[GGA-PBEsol] Ag2In2Te3Se [C2]: average volume per atom = 31 Å^3/atom
[TM] L12 ZnPt3 [Pm-3m]: average volume per atom = 15 Å^3/atom [experimental value: volume = 14.75 Å³/atom (diffraction)]
[TM] L12 Al₃Y: average volume per atom = 19 Å^3/atom
[GGA-PBEsol] Na₂TlPSe₄ [I4̄2m, no. 121]: average volume per atom = 27 Å^3/atom
[GGA-PBEsol] GaAl3N4 [C2/m]: average volume per atom = 9 Å^3/atom
[GGA-PBEsol] BaAg2As2 [I4/mmm]: average volume per atom = 23 Å^3/atom [experimental value: volume = 23.02 Å³/atom (295 K, diffraction)]
[PET-OMat-S (machine-learned potential)] ordered GaAs₀.₅P₀.₂₅Sb₀.₂₅ [I4̄, no. 82]: average volume per atom = 24 Å^3/atom
[vdW-DF3-opt2] NaGaGeSe₂S₂ [C2, no. 5]: average volume per atom = 25 Å^3/atom